{"formula": "Hf2RhV3", "sg": "R-3m, #166", "xc": "SevenNet-0 (machine-learned potential)", "mean atomic volume [Å^3/atom]": 16.5}
{"formula": "Rb2NiH4", "sg": "I4/mmm", "xc": "DFT-r2SCAN", "mean atomic volume [Å^3/atom]": 19.8}
{"formula": "BaCa2CuO8Si2", "sg": "P-3m1, #164", "xc": "DFT-r2SCAN", "E_form [eV atom⁻¹]": -2.87}
{"formula": "AuBa4Pt", "sg": "C2/m, #12", "xc": "PET-OMat-S (machine-learned potential)", "arithmetic mean of the Voigt and Reuss shear moduli [GPa]": 7.09, "VRH-averaged elastic modulus E [GPa]": 17.87, "Voigt-Reuss-Hill Poisson ratio ν_VRH": 0.260, "polycrystalline P-wave velocity [km s⁻¹]": 2.024, "polycrystalline transverse sound velocity [km s⁻¹]": 1.153, "elastic Debye temperature θD [K]": 104.4}
{"formula": "BiCl6Ga", "sg": "R-3, #148", "xc": "DFT-r2SCAN", "mean atomic volume [Å^3/atom]": 25.0}
{"formula": "MoNbO8Ti2", "sg": "C222, #21", "case": "-3% biaxial strain in the (001) plane", "xc": "DFT-PBEsol", "remark": "doubtful: the average over energy may be far from the value at the Fermi level itself, and can even change the other way", "N(E) within ~0.4 eV of EF [states/eV per atom]": 0.443}
{"formula": "Au2SbSn", "sg": "P4/mmm, #123", "case": "-0.8% uniaxial strain along [110]", "xc": "DFT-r2SCAN", "lattice parameter a [Å]": 4.014, "c lattice constant [Å]": 5.712, "density [g/cm³]": 11.45, "mean nearest-neighbor separation [Å]": 2.825, "distance from tin to the closest atom in its first coordination shell [Å]": 2.825, "longest Sn bond length in the first coordination shell [Å]": 2.856}
{"formula": "CoPtRhTa", "sg": "Pmmm, #47", "case": "-1% uniaxial strain along [001]", "xc": "PBEsol+SOC", "N(E) within ~0.2 eV of EF [states/eV per atom]": 0.539, "largest atomic spin magnetic moment [μB]": 0.649, "largest single-atom μ_orb (magnitude) [μB]": 0.018}
{"formula": "ordered NbSn1.5Ge0.5", "sg": "Fdd2, #43", "case": "-1.2% uniaxial strain along [001]", "xc": "DFT-PBEsol", "N(E) within ~0.4 eV of EF [states/eV per atom]": 0.516, "strain energy [meV per atom]": 1.364, "applied uniaxial stress (σ > 0 for tension) [GPa]": -1.862}
{"formula": "CoCrPt6", "sg": "P4mm, #99", "case": "-2% biaxial strain in the (001) plane", "xc": "DFT-PBEsol", "mean atomic volume [Å^3/atom]": 14.0}
{"formula": "Ag3In2", "sg": "Fddd", "xc": "AM05", "remark": "doubtful: it includes the strain energy of another functional's geometry", "E_form [eV atom⁻¹]": 0.03}
{"formula": "ordered Hf0.5Ti1.5SiC3", "sg": "P3m1, #156", "xc": "DFT-PBEsol", "remark": "doubtful", "CBM effective mass [m_0]": 0.72}
{"formula": "As5In6P", "sg": "C222, #21", "case": "+1% biaxial strain in the (100) plane", "xc": "DFT-HSE06", "calculated smallest valence-to-conduction band gap at the same k-point [eV]": 0.400}
{"formula": "Cl6InKZn", "sg": "P312, #149", "xc": "optPBE-vdW", "wavenumber of the lowest-lying optical phonon at the Brillouin zone centre (negative if imaginary) [cm⁻¹]": 59.22}
{"formula": "CeCoSi", "sg": "P4/nmm, #129", "case": "+1.5% uniaxial strain along [001], other dimensions held", "xc": "DFT-PBEsol", "mean nearest-neighbor separation [Å]": 2.525, "distance from silicon to the closest atom in its first coordination shell [Å]": 2.310, "longest Si bond length in the first coordination shell [Å]": 2.310}
{"formula": "BiLaLuP", "sg": "R3m, #160", "xc": "DFT-PBEsol", "E_form [eV atom⁻¹]": -1.20}
{"formula": "H7K3Si", "sg": "P4/mbm, #127", "xc": "DFT-r2SCAN", "density [g/cm³]": 1.663, "mean nearest-neighbor separation [Å]": 2.013, "lattice parameter a [Å]": 7.448, "c lattice constant [Å]": 5.489, "mean distance between the H site and its first-shell neighbors [Å]": 2.172}
{"formula": "manganese silicon telluride", "sg": "P-31c, #163", "case": "at 6 GPa", "xc": "TM", "remark": "not the ground state", "net magnetic moment μ [μB per atom]": 0.85}
{"formula": "Mg3OSe2", "sg": "Immm", "xc": "MS0", "reciprocal of the direction-averaged inverse hole effective mass [m_0]": 0.555, "median of the energy distribution of optical transitions [eV]": 7.065}
{"formula": "As2Ni9Zn", "sg": "P4/mmm, #123", "xc": "SevenNet-0 (machine-learned potential)", "C44 [GPa]": 37.42, "Voigt-Reuss-Hill Poisson ratio ν_VRH": 0.398, "polycrystalline P-wave velocity [km s⁻¹]": 4.794, "polycrystalline transverse sound velocity [km s⁻¹]": 1.972, "elastic Debye temperature θD [K]": 295.1}
{"formula": "Co2NiSiO4", "sg": "Fmm2", "xc": "DFT-HSE06", "largest atomic spin magnetic moment [μB]": 2.474}
{"formula": "RhPt8", "sg": "I4/mmm", "case": "-1.5% uniaxial strain along [001]", "xc": "DFT-HSE06", "calculated Eg [eV]": 0.00}
{"formula": "strontium stannate", "sg": "Imma, #74", "xc": "DFT-r2SCAN", "calculated Eg [eV]": 2.52, "experimental value": "SrSnO3 (Pnma): band gap 4.16 eV"}
{"formula": "Ba2BiO6Ta", "sg": "Amm2, #38", "xc": "HSE06@PBE", "calculated Eg [eV]": 1.70, "experimental value": "Ba2BiO6Ta (R-3): band gap 3.2 eV (film, 40 nm, optical absorption)"}
{"formula": "ZrNi2In5", "sg": "I4/mmm", "case": "+1% biaxial strain in the (001) plane", "xc": "AM05", "N(E) within ~0.2 eV of EF [states/eV per atom]": 0.380, "strain energy [meV per atom]": 2.152, "average in-plane stress (tensile positive) [GPa]": 1.628}
{"formula": "AlIn6P7", "sg": "R3m, #160", "xc": "PBEsol+D3(BJ)", "remark": "doubtful: it includes the strain energy of another functional's geometry", "E_form [eV atom⁻¹]": -0.17}
{"formula": "ordered BiSbS1.5Te1.5", "sg": "P2/m, #10", "xc": "BEEF-vdW", "calculated Eg [eV]": 0.30}
{"formula": "Sc3TaCo4", "sg": "P4/mmm", "case": "-1% biaxial strain in the (001) plane", "xc": "DFT-PBEsol", "mean atomic volume [Å^3/atom]": 14.3}
{"formula": "Ca2CoCuN2", "sg": "Pmmm, #47", "xc": "DFT-PBEsol", "net magnetic moment μ [μB per atom]": 0.00}
{"formula": "CoPd3Sr2Zn4", "sg": "P-4m2, #115", "xc": "PBEsol+SOC", "net magnetic moment μ [μB per atom]": 0.04}
{"formula": "Bi2In5P2Sb", "sg": "C2, #5", "xc": "PET-OMAD-S (machine-learned potential)", "E_form [eV atom⁻¹]": -0.05}
{"formula": "BiIn2Ni3", "sg": "P6/mmm, #191", "case": "+1.5% biaxial strain in the (0001) plane", "xc": "DFT-r2SCAN", "calculated Eg [eV]": 0.00}